Calculated properties

Compound	Space group	experimental value	Method	Remark	Result
BaSr7Ti8O24	Pm-3m	-	DFT-r2SCAN	-	bandgap pressure coefficient α_P 12.2 meV/GPa; computed band-gap deformation potential dE_g/d ln V -2.29 eV; bulk modulus 188 GPa
C10H8O6Zn	C2/c	-	r²SCAN+rVV10	-	bandgap pressure coefficient α_P 38.1 meV/GPa; computed band-gap deformation potential dE_g/d ln V -0.48 eV; computed rate of change of the minimum vertical gap with the natural logarithm of volume -0.71 eV; bulk modulus 12.7 GPa
Mg3Na4H10	I4/mmm	-	DFT-r2SCAN	-	bandgap pressure coefficient α_P 16.9 meV/GPa; computed band-gap deformation potential dE_g/d ln V -0.61 eV; computed rate of change of the minimum vertical gap with the natural logarithm of volume -0.97 eV; bulk modulus 36.2 GPa
vacancy-ordered layered perovskite Bi2Cs3Br9	-	bulk modulus = 12.3 GPa (powder)	r²SCAN+rVV10	-	bandgap pressure coefficient α_P -129 meV/GPa; computed band-gap deformation potential dE_g/d ln V 2.02 eV; computed rate of change of the minimum vertical gap with the natural logarithm of volume 1.55 eV; bulk modulus 15.7 GPa
GeIrTe	P21/c	-	DFT-r2SCAN	-	bandgap pressure coefficient α_P 21.5 meV/GPa; computed band-gap deformation potential dE_g/d ln V -2.85 eV; computed rate of change of the minimum vertical gap with the natural logarithm of volume -3.07 eV; bulk modulus 133 GPa
FeAu2ScO6	C2/c	-	r²SCAN+U	-	bandgap pressure coefficient α_P 20.1 meV/GPa; computed band-gap deformation potential dE_g/d ln V -2.70 eV; d ln M/d ln V 0.05; bulk modulus 134 GPa
Ba2MnV2O9H	P21/m	-	r²SCAN+U	-	bandgap pressure coefficient α_P 7.9 meV/GPa; computed band-gap deformation potential dE_g/d ln V -0.61 eV; computed rate of change of the minimum vertical gap with the natural logarithm of volume -0.53 eV; d ln M/d ln V 0.10; bulk modulus 78.1 GPa
Na6H5F	C2/m	-	DFT-r2SCAN	-	bandgap pressure coefficient α_P 103 meV/GPa; computed band-gap deformation potential dE_g/d ln V -2.88 eV; computed rate of change of the minimum vertical gap with the natural logarithm of volume -2.28 eV; bulk modulus 28.0 GPa
α-Sm2S3	-	-	DFT-r2SCAN	4f levels left out	bandgap pressure coefficient α_P -30.3 meV/GPa; computed band-gap deformation potential dE_g/d ln V 2.51 eV; computed rate of change of the minimum vertical gap with the natural logarithm of volume 2.53 eV; bulk modulus 82.7 GPa
Cu2WO5	C2/m	-	DFT-r2SCAN	-	bandgap pressure coefficient α_P 2.5 meV/GPa; computed band-gap deformation potential dE_g/d ln V -0.13 eV; computed rate of change of the minimum vertical gap with the natural logarithm of volume 0.21 eV; d ln M/d ln V -0.01; bulk modulus 51.2 GPa
VScMgO4	C2/m	-	r²SCAN+U	-	bandgap pressure coefficient α_P -5.2 meV/GPa; computed band-gap deformation potential dE_g/d ln V 0.86 eV; d ln M/d ln V 0.12; bulk modulus 165 GPa
K2Fe2O(BO3)2	P321	-	r²SCAN+U	-	bandgap pressure coefficient α_P 4.4 meV/GPa; computed band-gap deformation potential dE_g/d ln V -0.20 eV; computed rate of change of the minimum vertical gap with the natural logarithm of volume -0.27 eV; d ln M/d ln V 0.04; bulk modulus 45.4 GPa
2H-CuYO2	P63/mmc	-	DFT-r2SCAN	-	bandgap pressure coefficient α_P 2.1 meV/GPa; computed band-gap deformation potential dE_g/d ln V -0.26 eV; computed rate of change of the minimum vertical gap with the natural logarithm of volume -0.15 eV; bulk modulus 124 GPa
C18H10FeN6Ni	Pnnm	-	r²SCAN+rVV10	-	bandgap pressure coefficient α_P 26.2 meV/GPa; computed band-gap deformation potential dE_g/d ln V -0.62 eV; computed rate of change of the minimum vertical gap with the natural logarithm of volume -0.54 eV; bulk modulus 23.7 GPa
CuBaF5	Immm	-	DFT-r2SCAN	-	bandgap pressure coefficient α_P -36.9 meV/GPa; computed band-gap deformation potential dE_g/d ln V 1.91 eV; computed rate of change of the minimum vertical gap with the natural logarithm of volume 1.85 eV; bulk modulus 51.7 GPa
Pb3Fe2(PO4)4	P21/c	-	r²SCAN+U	-	bandgap pressure coefficient α_P 5.7 meV/GPa; computed band-gap deformation potential dE_g/d ln V -0.47 eV; computed rate of change of the minimum vertical gap with the natural logarithm of volume -0.55 eV; d ln M/d ln V 0.02; bulk modulus 81.9 GPa
Fe2Mg3O5	P-1	Mg0.6Fe0.4O (alloy, rocksalt, Fm-3m): bulk modulus = 166 GPa (300 K, neutron powder diffraction)	r²SCAN+U	-	bandgap pressure coefficient α_P 29.7 meV/GPa; computed band-gap deformation potential dE_g/d ln V -5.05 eV; computed rate of change of the minimum vertical gap with the natural logarithm of volume -5.11 eV; d ln M/d ln V 0.05; bulk modulus 170 GPa
BaCu3V2O10H2	C2/m	-	DFT-r2SCAN	-	bandgap pressure coefficient α_P -10.6 meV/GPa; computed band-gap deformation potential dE_g/d ln V 0.96 eV; computed rate of change of the minimum vertical gap with the natural logarithm of volume 0.64 eV; d ln M/d ln V 0.16; bulk modulus 90.5 GPa
CrZn2MgN4	Pmn21	-	DFT-r2SCAN	-	bandgap pressure coefficient α_P 3.5 meV/GPa; computed band-gap deformation potential dE_g/d ln V -0.55 eV; computed rate of change of the minimum vertical gap with the natural logarithm of volume -1.50 eV; bulk modulus 157 GPa
VIn2O5	Cmcm	-	r²SCAN+U	-	bandgap pressure coefficient α_P -6.3 meV/GPa; computed band-gap deformation potential dE_g/d ln V 1.06 eV; computed rate of change of the minimum vertical gap with the natural logarithm of volume 1.03 eV; d ln M/d ln V 0.51; bulk modulus 167 GPa
RhZnSr2O6	I4/m	-	DFT-r2SCAN	-	bandgap pressure coefficient α_P -5.4 meV/GPa; computed band-gap deformation potential dE_g/d ln V 0.80 eV; computed rate of change of the minimum vertical gap with the natural logarithm of volume -0.73 eV; d ln M/d ln V 0.13; bulk modulus 146 GPa
NbSr3As3O	Pnma	-	r²SCAN+rVV10	-	bandgap pressure coefficient α_P -15.2 meV/GPa; computed band-gap deformation potential dE_g/d ln V 0.74 eV; computed rate of change of the minimum vertical gap with the natural logarithm of volume 0.75 eV; bulk modulus 48.5 GPa
BaCaGeSe4	P21/m	-	r²SCAN+rVV10	-	bandgap pressure coefficient α_P -30.8 meV/GPa; computed band-gap deformation potential dE_g/d ln V 1.07 eV; computed rate of change of the minimum vertical gap with the natural logarithm of volume 0.13 eV; bulk modulus 34.9 GPa
MgNa2Si5O12 pyroxene	-	-	DFT-r2SCAN	-	bandgap pressure coefficient α_P 55.5 meV/GPa; computed band-gap deformation potential dE_g/d ln V -7.13 eV; bulk modulus 128 GPa
C10H8O6Pb	C2/c	-	r²SCAN+rVV10	-	bandgap pressure coefficient α_P -84.0 meV/GPa; computed band-gap deformation potential dE_g/d ln V 1.77 eV; computed rate of change of the minimum vertical gap with the natural logarithm of volume 1.06 eV; bulk modulus 21.1 GPa
SnGe2F6	C2/c	-	r²SCAN+rVV10	-	bandgap pressure coefficient α_P -250 meV/GPa; computed band-gap deformation potential dE_g/d ln V 3.05 eV; computed rate of change of the minimum vertical gap with the natural logarithm of volume 2.77 eV; bulk modulus 12.2 GPa
MnNiI4	R-3m	-	r²SCAN+U+rVV10	-	bandgap pressure coefficient α_P -11.9 meV/GPa; computed band-gap deformation potential dE_g/d ln V 0.23 eV; computed rate of change of the minimum vertical gap with the natural logarithm of volume -0.21 eV; d ln M/d ln V 0.04; bulk modulus 18.9 GPa
Mg2TlKF6	P4/mmm	-	DFT-r2SCAN	-	bandgap pressure coefficient α_P -9.3 meV/GPa; computed band-gap deformation potential dE_g/d ln V 0.74 eV; computed rate of change of the minimum vertical gap with the natural logarithm of volume 0.71 eV; bulk modulus 79.0 GPa
Li3CrF6	Pna21	-	r²SCAN+U	-	bandgap pressure coefficient α_P 8.8 meV/GPa; computed band-gap deformation potential dE_g/d ln V -0.54 eV; computed rate of change of the minimum vertical gap with the natural logarithm of volume -0.54 eV; d ln M/d ln V 0.02; bulk modulus 61.9 GPa
AgSO4	P-1	-	DFT-r2SCAN	-	bandgap pressure coefficient α_P 14.5 meV/GPa; computed band-gap deformation potential dE_g/d ln V -0.37 eV; computed rate of change of the minimum vertical gap with the natural logarithm of volume -0.46 eV; d ln M/d ln V -0.10; bulk modulus 25.2 GPa
PtSe	P42/m	-	DFT-r2SCAN	-	bandgap pressure coefficient α_P 8.2 meV/GPa; computed band-gap deformation potential dE_g/d ln V -1.08 eV; computed rate of change of the minimum vertical gap with the natural logarithm of volume -1.42 eV; bulk modulus 132 GPa
C18H12Br5Fe2N6S6	R3	-	r²SCAN+rVV10	-	bandgap pressure coefficient α_P -70.6 meV/GPa; computed band-gap deformation potential dE_g/d ln V 0.97 eV; computed rate of change of the minimum vertical gap with the natural logarithm of volume 0.94 eV; d ln M/d ln V 0.00; bulk modulus 13.7 GPa